Simulation summary

P63/mmc MnTe(10-10) on I4/mmm Tb2O2Te(101); r2SCAN+rVV10 with HSE06 band edges (remark: 4f levels left out); valence-band edge of MnTe above that of Tb2O2Te -0.834 eV; conduction-band edge of MnTe above that of Tb2O2Te -1.53 eV
MoS2/MoTeS vdW heterojunction; HSE06 with r2SCAN's spin-orbit shift; theoretical energy gap of MoTeS 1.49 eV; theoretical energy gap of MoS2 2.07 eV
LaOBr/antimonene vdW heterojunction; r2SCAN+rVV10 with HSE06 band edges (remark: this method failed a lab check: barrier for holes); valence-band edge of antimonene above that of LaOBr 3.06 eV
I-42d CaGeN2(110) on Fm-3m BaF2(111); r2SCAN+rVV10 with HSE06 band edges; valence-band edge of CaGeN2 above that of BaF2 4.54 eV; conduction-band edge of CaGeN2 above that of BaF2 -0.283 eV
Fd-3m Mg2GeO4(110) on Fd-3m Ge(110); r2SCAN+rVV10; work of separation W_sep 2.02 J m⁻²; shortest film–substrate distance 1.85 Å; interface dipole 0.466 eV
bcc Mo(110)/cubic GaSb(110); r2SCAN+rVV10 with HSE06 band edges (remark: this method failed a lab check: a barrier's change between two metals on one substrate); electron Schottky barrier 0.217 eV; hole Schottky barrier 0.397 eV
fcc Al(110)/orthorhombic CoAsS(100) stack, coincidence cell 4; r2SCAN+rVV10 (remark: this method failed a lab check: work of separation); work of separation W_sep 1.74 J m⁻²
cubic Cu3NbS4(110) grown on β-TeO3(01-12); r2SCAN+rVV10 with HSE06 band edges; valence-band edge of Cu3NbS4 above that of TeO3 1.56 eV; conduction-band edge of Cu3NbS4 above that of TeO3 0.988 eV
fcc Ag(111)/α-V2C(110) stack, coincidence cell 2; r2SCAN+rVV10; work of separation W_sep 2.94 J m⁻²; shortest film–substrate distance 2.53 Å; ΔΦ (Ag relative to V2C) 0.709 eV
β-Al1.25In0.25Ga0.5O3–β-AlGaO3 heterointerface grown on β-Ga2O3(−201); a dielectric-dependent hybrid+SOC; conduction-band edge of β-AlGaO3 above that of β-Al1.25In0.25Ga0.5O3 0.0297 eV; theoretical energy gap of β-Al1.25In0.25Ga0.5O3 5.96 eV; theoretical energy gap of β-AlGaO3 6.05 eV
cubic SiGe(110) grown on cubic InSb(110); r2SCAN+rVV10 with HSE06 band edges; valence-band edge of SiGe above that of InSb 0.428 eV; conduction-band edge of SiGe above that of InSb 1.35 eV
tetragonal InGaSb2(100) [zincblende (110)] grown on rhombohedral CuAlO2(01-12); r2SCAN+rVV10 with HSE06 band edges; valence-band edge of InGaSb2 above that of CuAlO2 1.63 eV; conduction-band edge of InGaSb2 above that of CuAlO2 -1.76 eV
rock-salt TiN (Fm-3m); PBEsol; average volume per atom 9.3 Å3/atom; vs measured: volume = 9.51 Å³/atom (diffraction)
amorphous Ti0.9Ga0.1O1.95 on 4H-SiC; r2SCAN with hybrid band edges (remark: a learned potential made the glass; this method failed a lab check: barrier for electrons); conduction-band edge of Ti0.9Ga0.1O1.95 above that of 4H-SiC -0.329 eV
Ti(11-20)/monolayer InSe junction; r2SCAN+rVV10 (remark: the sheet didn't stay whole); rigid work of separation 5.90 J m⁻²; vertical separation d_z at the interface 1.01 Å; work function Φ of the contact 3.31 eV; vacuum-level shift ΔE_vac upon sheet adsorption 1.94 eV
orthorhombic La4O4Se3(100) grown on cubic GeTe(100); r2SCAN+rVV10 with HSE06 band edges; valence-band edge of La4O4Se3 above that of GeTe -1.80 eV; conduction-band edge of La4O4Se3 above that of GeTe 0.151 eV